FeB2N3 in R32; rev-vdW-DF2; largest spin moment on one atom 0.693 μB
tetragonal PbTiO3; DFT (LDA); calculated band gap 1.6 eV
AlB3N4 in P-6m2; PBE+D3(BJ); volume 10 Å³ per atom
TiSi4C5 in R3m; MACE-MPA-0 (machine-learned potential); elastic constant C44 91.45 GPa
Mn2P2O7 in P21/c, +1.6% biaxial strain in the (001) plane; MACE-MPA-0 (machine-learned potential) (remark: not the ground state); volume 12 Å³ per atom; vs measured: unstrained Mn2P2O7 (C2/m): volume 11.45 Å³/atom (diffraction)
ScTaN2F2 in P-4m2; rev-vdW-DF2; calculated smallest direct gap 2.635 eV
niobium arsenide NbAs in I4_1md; DFT-PBEsol (remark: without LO-TO splitting); highest zone-center phonon 269 cm⁻¹; vs measured: highest zone-centre phonon 268.2 cm⁻¹ (non-centrosymmetric body-centred tetragonal (NbAs type), single crystal, 300 K, polarized micro-Raman)
barium silver gold arsenide Ba2AgAuAs2 in P-6m2; DFT (LDA); volume 26 Å³ per atom